We ran r2SCAN on In3Al2N4Sb (Cm) (remark: without LO-TO splitting) and found that its highest-frequency Γ mode without LO–TO splitting is 665 cm⁻¹.
We ran PBE on zirconium platinum silicide (ZrPtSi) (F-43m, cubic) (remark: without LO-TO splitting) and found that its highest-frequency Γ mode without LO–TO splitting is 254 cm⁻¹.
We ran SevenNet-0 (machine-learned potential) on ordered Mg0.125Cd0.25Zn0.625Se (P3m1, trigonal) (remark: without LO-TO splitting) and found that its highest-frequency Γ mode without LO–TO splitting is 277 cm⁻¹.
When AlBN2 (P3m1, trigonal) (uniaxial [0001] strain of +2.4%) is calculated with PBEsol (remark: without LO-TO splitting), the highest-frequency Γ mode without LO–TO splitting is 973 cm⁻¹.
We ran PET-OMAD-S (machine-learned potential) on ordered Ba0.5Sr0.5ZrS3 (P-6m2, hexagonal) (remark: without LO-TO splitting) and found that its highest-frequency Γ mode without LO–TO splitting is 371 cm⁻¹.
When TiCo intermetallic (Pm-3m, cubic) ((001) biaxial strain, ε = +0.75%) is calculated with PBEsol (remark: without LO-TO splitting), the highest-frequency Γ mode without LO–TO splitting is 233 cm⁻¹.
We ran r2SCAN on zirconium nickel antimonide (Zr3Ni3Sb4) (I-43d, cubic) (under 2.5 GPa) (remark: without LO-TO splitting) and found that its highest-frequency Γ mode without LO–TO splitting is 281 cm⁻¹.
We ran MACE-MPA-0 (machine-learned potential) on Au6SbAsO8 (P23, cubic) (remark: without LO-TO splitting) and found that its highest-frequency Γ mode without LO–TO splitting is 668 cm⁻¹.
When GeZrTiO6 (P3m1, trigonal) is calculated with SevenNet-0 (machine-learned potential) (remark: without LO-TO splitting), the highest-frequency Γ mode without LO–TO splitting is 601 cm⁻¹.
When a 2D sheet of molybdenum sulfide (MoS2) (in-plane uniaxial ε = +0.5%, ⊥ shortest lattice translation) is calculated with REBO (force field) (remark: without LO-TO splitting), the highest-frequency Γ mode without LO–TO splitting is 502 cm⁻¹.
We ran rev-vdW-DF2 on 3R-GaSe (ε_biax = +2.4% in the (0001) plane, all other strains zero) (remark: without LO-TO splitting) and found that its highest-frequency Γ mode without LO–TO splitting is 286 cm⁻¹. As measured, unstrained GaSe (γ, R3m) has a highest zone-centre phonon of 307.4 cm⁻¹ (single crystal, 298 K, A1 mode, Raman scattering).
When HfSSe (P-3m1, trigonal) is calculated with optB88-vdW (remark: without LO-TO splitting), the highest-frequency Γ mode without LO–TO splitting is 310 cm⁻¹.
We ran PBEsol on RuNiAl2 intermetallic (P4/mmm, tetragonal) (remark: without LO-TO splitting) and found that its highest-frequency Γ mode without LO–TO splitting is 386 cm⁻¹.
When lead tin selenide (PbSn2Se3) (P-3m1, trigonal) is calculated with PBE (remark: without LO-TO splitting), the highest-frequency Γ mode without LO–TO splitting is 151 cm⁻¹.
We ran PBE on CrTaO4 (Cmmm) (-2% biaxial strain in the (001) plane) (remark: without LO-TO splitting) and found that its highest-frequency Γ mode without LO–TO splitting is 815 cm⁻¹.
We ran GFN1-xTB (tight binding) on In2Ga2N3As (P3m1, trigonal) (remark: doubtful: it relaxed to a cell whose proportions differ from the given one's by over 8%; without LO-TO splitting) and found that its highest-frequency Γ mode without LO–TO splitting is 449 cm⁻¹.
We ran Tersoff (force field) on GeSi7 (P-43m) (-2% uniaxial strain along [111]) (remark: without LO-TO splitting) and found that its highest-frequency Γ mode without LO–TO splitting is 542 cm⁻¹.
We ran PET-OMat-S+D3(BJ) (machine-learned potential) on InGaP2 (P3m1) (+1.5% biaxial strain in the (0001) plane) (remark: without LO-TO splitting) and found that its highest-frequency Γ mode without LO–TO splitting is 361 cm⁻¹. In the lab, unstrained InGaP2 (alloy, F-43m) shows a highest zone-centre phonon of 372 cm⁻¹ (infrared transmission).
When anti-Ruddlesden-Popper Ca4Sb2O is calculated with PBEsol (remark: without LO-TO splitting), the highest-frequency Γ mode without LO–TO splitting is 346 cm⁻¹.
When NiAg3Al3 (Cm) is calculated with PET-OMat-S (machine-learned potential) (remark: without LO-TO splitting), the highest-frequency Γ mode without LO–TO splitting is 326 cm⁻¹.
When ThCu2 intermetallic (P6/mmm, hexagonal) is calculated with PET-OMat-S (machine-learned potential) (remark: without LO-TO splitting), the highest-frequency Γ mode without LO–TO splitting is 193 cm⁻¹.
We ran MACE-MPA-0 (machine-learned potential) on hafnium tantalum vanadium carbide (Hf2Ta3V2C7) (R3m, rhombohedral) (remark: without LO-TO splitting) and found that its highest-frequency Γ mode without LO–TO splitting is 690 cm⁻¹.
When ordered MgS0.375Se0.375Te0.25 (P3m1, trigonal) is calculated with PET-OMat-S (machine-learned potential) (remark: without LO-TO splitting), the highest-frequency Γ mode without LO–TO splitting is 375 cm⁻¹.
When alpha-GeTe is calculated with PET-OMat-S (machine-learned potential) (remark: without LO-TO splitting), the highest-frequency Γ mode without LO–TO splitting is 147 cm⁻¹. As measured, it has a highest zone-centre phonon of 123 cm⁻¹ (Raman).